First-principles data

Task: estimate the MS0 result for geikielite (MgTiO3) (space group R-3).
Answer: heat of formation -3.21 eV per atom
In the lab, MgTiO3 (R-3) shows a formation enthalpy of -1570 kJ/mol (298 K, Kubaschewski's thermochemical tables).

Task: estimate the MS-B86bl result for AgCu2AsTe4 (space group No. 121) (remark: doubtful: it includes the strain energy of another functional's geometry).
Answer: heat of formation -0.03 eV per atom

Task: estimate the OFR2 result for ordered Cd0.2Zn0.8O (space group No. 139) (remark: doubtful: it includes the strain energy of another functional's geometry).
Answer: heat of formation -1.29 eV per atom

Task: estimate the DFT-LDA result for Cu3AsS4 (space group No. 121) (remark: doubtful: it includes the strain energy of another functional's geometry).
Answer: heat of formation -0.31 eV per atom
As measured, Cu3AsS4 (phase not stated) has a formation enthalpy of -172.2 kJ/mol (298 K, EMF).

Q: What does r2SCAN meta-GGA give for Ga3SiCN3 (space group Pm)?
A: The heat of formation is -0.61 eV per atom.

Task: estimate the DFT-LDA result for Mg2Ga (space group No. 194).
Answer: heat of formation -0.02 eV per atom
In experiments on Mg2Ga (P-62c), the formation enthalpy is -27.2 kJ/mol (derived from measured fusion and liquid mixing enthalpies, fusion and mixing calorimetry).

Q: What does HSE06 hybrid DFT give for Cd3Zn2STe4 (space group No. 8)?
A: The heat of formation is -0.63 eV per atom.

Q: What does RPA@PBEsol give for MnPd2Sn (space group No. 225) (remark: doubtful: it includes the strain energy of another functional's geometry)?
A: The heat of formation is -0.57 eV per atom.

Q: What does PET-OMAD-S (machine-learned potential) give for CsSrAlI6 (space group No. 149)?
A: The heat of formation is -1.32 eV per atom.

Task: estimate the r²SCAN+SOC result for Nb5Ru3 (space group No. 123) (remark: doubtful: it includes the strain energy of another functional's geometry).
Answer: heat of formation -0.21 eV per atom

Q: What does optB88-vdW give for LuScCCl2 (space group P2/m)?
A: The heat of formation is -1.83 eV per atom.

Q: What does r²SCAN+SOC give for MgZnHf4In6 (space group No. 12) (remark: doubtful: it includes the strain energy of another functional's geometry)?
A: The heat of formation is -0.25 eV per atom.

Q: What does HSE06 hybrid DFT give for YCuSn (space group P63mc)?
A: The heat of formation is -0.73 eV per atom.

Task: estimate the RPA@r²SCAN result for Rb2AuCl (space group R-3m).
Answer: heat of formation -1.27 eV per atom

Q: What does DFT (PBEsol) give for CoRh2Pd (space group No. 119)?
A: The heat of formation is 0.11 eV per atom.

Q: What does r²SCAN+D4 give for Sr2AgAuPSb (space group No. 8)?
A: The heat of formation is -0.90 eV per atom.